{"formula": "Ba₃RhN₃", "sg": "Cmcm", "xc": "DFT-PBEsol", "calculated energy band gap [eV]": 0.0}
{"formula": "LiBe2F5", "sg": "P21", "xc": "r2SCAN+rVV10", "calculated energy band gap [eV]": 8.9}
{"formula": "RePS", "sg": "P2₁/c", "xc": "DFT (r2SCAN)", "calculated energy band gap [eV]": 0.0}
{"formula": "K₂BrClF₂", "sg": "I4mm", "xc": "hybrid DFT (HSE06)", "calculated energy band gap [eV]": 4.5}
{"formula": "β-SrUO₄", "xc": "hybrid DFT (HSE06)", "calculated energy band gap [eV]": 4.0}
{"formula": "RbNa₃TiS₄", "sg": "P-43m", "xc": "hybrid DFT (HSE06)", "calculated energy band gap [eV]": 3.8}
{"formula": "TlInI₂", "sg": "R-3m", "xc": "hybrid DFT (HSE06)", "calculated energy band gap [eV]": 2.0}
{"formula": "CaB₃C₂N", "sg": "Amm2", "xc": "hybrid DFT (HSE06)", "calculated energy band gap [eV]": 1.2}
{"formula": "Ca₂CeO₂F₄", "sg": "P-3m1", "xc": "hybrid DFT (HSE06)", "calculated energy band gap [eV]": 4.0}
{"formula": "Cs₂GeSbAs", "sg": "Ima2", "xc": "hybrid DFT (HSE06)", "calculated energy band gap [eV]": 1.3}
{"formula": "CsBr2Cl", "sg": "Pmma", "xc": "hybrid DFT (HSE06)", "calculated energy band gap [eV]": 3.2}
{"formula": "Li₃AlF₆", "sg": "R-3c", "xc": "hybrid DFT (HSE06)", "calculated energy band gap [eV]": 9.6}
{"formula": "Bi₂NbO₄(AsO₄)", "sg": "I-4", "xc": "an optimally tuned hybrid with spin-orbit coupling", "calculated energy band gap [eV]": 4.0}
{"formula": "CdHSeF", "sg": "P6cc", "xc": "DFT (r2SCAN)", "calculated energy band gap [eV]": 1.3}
{"formula": "CaSiN₂", "sg": "I-42d", "xc": "hybrid DFT (HSE06)", "calculated energy band gap [eV]": 5.4, "measured": "CaSiN2 (orthorhombic, Pbca): optical gap = 4.16 eV (approximate value, diffuse reflection spectrum)"}
{"formula": "Ca₇Mg₅Te₄O₂₄", "sg": "P1", "xc": "hybrid DFT (HSE06)", "calculated energy band gap [eV]": 5.1}
{"formula": "ThIr2Ge2", "sg": "I4/mmm", "xc": "DFT (r2SCAN)", "calculated energy band gap [eV]": 0.0}
{"formula": "RbNaF₂", "sg": "R-3m", "xc": "hybrid DFT (HSE06)", "calculated energy band gap [eV]": 8.0}
{"formula": "Ba₂ZrSi₂O₈", "sg": "P4bm", "xc": "GW (G0W0 from r2SCAN)", "calculated energy band gap [eV]": 7.1}
{"formula": "ZnBr₃Cl", "sg": "Pmma", "xc": "DD-RSH-CAM with spin-orbit coupling", "calculated energy band gap [eV]": 3.7}
{"formula": "Ba₂BiScO₆", "sg": "Fm-3m", "xc": "DFT (r2SCAN)", "calculated energy band gap [eV]": 2.4}
{"formula": "RbAg₇S₄", "sg": "P4/n", "xc": "hybrid DFT (HSE06)", "calculated energy band gap [eV]": 1.2}
{"formula": "K₂InBr₃", "sg": "Immm", "xc": "hybrid DFT (HSE06)", "calculated energy band gap [eV]": 3.6}
{"formula": "ZnAlSbSe", "sg": "Pmn2₁", "xc": "hybrid DFT (HSE06)", "calculated energy band gap [eV]": 1.4}
{"formula": "MgGa₂Se₄", "sg": "P-3m1", "xc": "r2SCAN+rVV10", "calculated energy band gap [eV]": 0.8, "measured": "MgGa2Se4 (defect chalcopyrite-like, tetragonal, I-4): band gap = 2.96 eV (powder, 300 K, UV-Vis-NIR diffuse reflectance)"}
{"formula": "MgCdSi₂As₄", "sg": "P222₁", "xc": "HSE06 with spin-orbit coupling", "calculated energy band gap [eV]": 1.7}
{"formula": "KVBr₆", "sg": "C2/c", "xc": "hybrid DFT (HSE06)", "calculated energy band gap [eV]": 1.0}
{"formula": "KBrO₃", "sg": "R3m", "xc": "G0W0 with spin-orbit coupling", "calculated energy band gap [eV]": 6.5}
{"formula": "SbOF₃", "sg": "P4₂/mnm", "xc": "hybrid DFT (HSE06)", "calculated energy band gap [eV]": 4.2}
{"formula": "MgGa₂Ge₂O₈", "sg": "Cmce", "xc": "hybrid DFT (HSE06)", "calculated energy band gap [eV]": 4.1}
{"formula": "TlCaBr₃", "sg": "Cmcm", "xc": "DFT (r2SCAN)", "calculated energy band gap [eV]": 4.2}
{"formula": "LiAs", "sg": "P2₁/c", "xc": "GW (G0W0 from r2SCAN)", "calculated energy band gap [eV]": 1.2}